First-principles data

Within DD-RSH-CAM, interstitial W in In3AlAs4 (P-43m) (an ordered alloy) is found to have a nearest-neighbour W–Al distance, charge state +3 of 2.76 Å, a nearest-neighbour W–As distance, charge state +2 of 2.52 Å, a nearest-neighbour W–As distance, charge state +1 of 2.51 Å and a nearest-neighbour W–Al distance, charge state 0 of 2.58 Å.
Within ωB97M-V//ωB97X-D3(BJ), the gas-phase reaction e + PClBr2 → PClBr + Br⁺ + 2e (remark: not checked against measurements) is found to have a 0 K thermochemical limit for the reaction of 14.27 eV.
Within harmonic transition-state theory on rev-vdW-DF2, the reaction MoOCl4* + Al* → MoOCl3* + AlCl* on Mo(110) (remark: this method missed its lab check on barriers; the barrier may be too low, as DFT didn't follow the whole path; no saddle was found on the path) is found to have a log10 of the site-normalized forward rate constant in s⁻¹ at unit coverages, 200 °C of 12.5, a log10 of the site-normalized forward rate constant in s⁻¹ at unit coverages, 300 °C of 12.7, a log10 of the site-normalized forward rate constant in s⁻¹ at unit coverages, 400 °C of 12.8 and a log10 of the reverse rate constant in s⁻¹ at 300 °C, per site at unit coverages of 6.0.
The reaction BCl3 → BCl2* + Cl* (dissociative adsorption) on bare Si(100), with buckled dimers (p(2×2)) (1.18 nm² cell) was studied in r²SCAN+rVV10 (remark: not checked against measurements), where its energy change on forming the product from the separated reactants equals -2.13 eV and its reaction energy (from the separated reactants to the product, at the best site found) equals -2.40 eV.
the cleavage of the Si–N bond of the silicon nitride cluster model Si(OH)3-N(SiH3)2 by H2SO4 in aqueous solution (3 further explicit waters, etchant at 1 mol/L, its parts already together, associative path) was studied in LC-ωPBE-D3(BJ)/SMD//B3LYP-D4 (remark: this method missed its lab check), where its Gibbs free energy of association of the separated reactants into the reactant complex at 25 °C equals 11.4 kJ mol⁻¹, its ΔG‡(TS1) vs. separated reactants (Si–O formation + H transfer, 25 °C) equals 43.3 kJ mol⁻¹, its ΔG(separated reactants → intermediate adduct) at 25 °C equals 23.9 kJ mol⁻¹, its G_rel(TS2) at 25 °C (Si–N bond rupture, isolated reactants = 0) equals 36.5 kJ mol⁻¹ and its free energy of the product complex with respect to the isolated reactants at 25 °C equals 4.2 kJ mol⁻¹.
Within HSE06 hybrid DFT, V_Si near the interface of Si0.75Ge0.25 grown pseudomorphically on Si(001) (0.7 Å into the Si0.75Ge0.25 from interface 1, at a site bonded to 1 Ge + 3 Si) (remark: one site in one model; shallow levels aren't counted) is found to have a thermodynamically stable charge state for E_F at the Si0.75Ge0.25 valence band maximum of 0.00 e and a stable defect charge state at E_F = E_C of Si0.75Ge0.25 of -2 e.
gaseous TeOF3 (name: trifluorooxotellurium) was studied in B2GP-PLYP-D3(BJ)//ωB97X-D3(BJ) (remark: not checked against measurements; a ground state's spin is unsure), where its adiabatic ionization potential equals 10.90 eV.
Within harmonic transition-state theory on r²SCAN+rVV10//rev-vdW-DF2, hfac ligand loss on Ru(0001) (AlH(hfac)* → AlH* + hfac*) (hfac: hexafluoroacetylacetonate) (remark: the same calculation in rev-vdW-DF2 missed its lab check on barriers) is found to have a log10(k_1/s⁻¹), forward step, T = 200 °C of -2.0, a log10(k_1/s⁻¹), forward step, T = 300 °C of 0.7, a log10(k_1/s⁻¹), forward step, T = 400 °C of 2.6 and a log10 of the reverse rate constant in s⁻¹ at 300 °C, per site at unit coverages of 10.0.
Within r2SCAN meta-GGA, L10 NbIr (remark: the lattice has imaginary phonons at 295 K in one or more functionals) is found to have an a-axis length of 2.862 Å and a c of 3.868 Å. Experiment gives NbIr (P4/mmm) a = 2.85, c = 3.861 Å (diffraction).
wurtzite GaN with Lu on 33.3% of the cation sites ((0001) film at 0% biaxial strain, one quasi-random Ga32Lu16N48 cell) was studied in r²SCAN+rVV10 (remark: not checked against measurements), where its a-axis lattice parameter equals 3.358 Å and its lattice parameter c equals 5.262 Å.
Within r2SCAN meta-GGA, a Ga atom (with a share of the trapped electrons; neighbours O at 1.88, 1.90 and 1.91 Å; nearest metal Ga at 2.44 Å; 1.65 Å from the defect) at an O vacancy (charge 0; the missing O was bonded to 3 Ga; nearest metals Ga at 1.5 Å, Ga at 1.6 Å, Ga at 2.2 Å, Ga at 3.4 Å and Ga at 3.7 Å) in gallium zinc oxide (amorphous, 5 Ga per 1 Zn) (remark: such values missed their lab check; a learned potential made the glass) is found to have a NQCC C_Q for Ga-71 of -32.6 MHz and an EFG tensor asymmetry of 0.25.
An O atom (neighbours In at 2.02 Å (which has 6 O), In at 2.04 Å (5 O), In at 2.18 Å (6 O); 3.59 Å from the defect) at interstitial H (charge -1; as H on metal; nearest metals In at 1.8 Å, In at 2.2 Å, In at 2.8 Å, In at 3.4 Å and In at 3.5 Å) in In2O3 with an amorphous structure was studied in r2SCAN meta-GGA (remark: such values missed their lab check; a learned potential made the glass; usually not the lowest form at this charge), where its ¹⁷O NMR quadrupolar coupling parameter C_Q equals 3.92 MHz and its EFG tensor asymmetry equals 0.48.
Within optB88-vdW//rev-vdW-DF2, Br atom transfer from adsorbed SiBr2Cl to the Si-terminated C54-TiSi2(111) surface, leaving SiBrCl* (remark: the same calculation in rev-vdW-DF2 missed its lab check) is found to have an energy barrier for the surface reaction from the adsorbed initial state of 0.13 eV.
OSiO* → SiO* + O* on the Al-terminated RuAl(100) surface was studied in optB88-vdW//rev-vdW-DF2 (remark: the same calculation in rev-vdW-DF2 missed its lab check), where its energy barrier for the surface reaction from the adsorbed initial state equals 1.39 eV.
tungsten-doped SnO2 (space group P42/mnm) with 4.17% of the tin substituted (1.1×10²¹ dopant atoms/cm³) (periodic array of neutral dopants, at the undoped r2SCAN lattice) was studied in r2SCAN meta-GGA (remark: the same calculation in HSE06 missed its lab check; dopant states pin the Fermi level, so the carrier count is an estimate), where its SOC-induced change in the optical effective mass (undoped host, rigid-band approximation, same electron concentration) equals 0.0 %.
the first transition state in the aqueous cleavage of the Si-C bond of Si(OH)3-CH2CH2SiH3 (a cluster model of SiC or SiCO) by acid hydrolysis with H3O⁺ (3 further explicit waters, etchant at 1 mol/L, dissociative path; at this point: Si-C breaks and 2 H transfers) was studied in ωB97M-V/SMD//B3LYP-D4, where its Si-C WBO (bond to leaving group) equals 0.44, its IAO partial charge of the central Si equals 1.92 e and its IAO-derived partial atomic charge on the C being displaced equals -0.72 e.